{"compound": "Sr3CaN2F2", "space_group": "R-3m", "method": "HSE", "volume [Å³ per atom]": 18.2}
{"compound": "WMoSi4", "space_group": "P4/nmm", "method": "r²SCAN+SOC", "volume [Å³ per atom]": 13.4}
{"compound": "Pt1 Zn3", "space_group": "P-6m2, #187", "method": "optPBE-vdW", "volume [Å³ per atom]": 15.4}
{"compound": "fluorite-type PtSn2", "system": "+2% biaxial strain in the (111) plane", "method": "r²SCAN+SOC", "volume [Å³ per atom]": 23.0, "experimental value": "unstrained PtSn2 (Fm-3m): volume 22.19 Å³/atom (diffraction)"}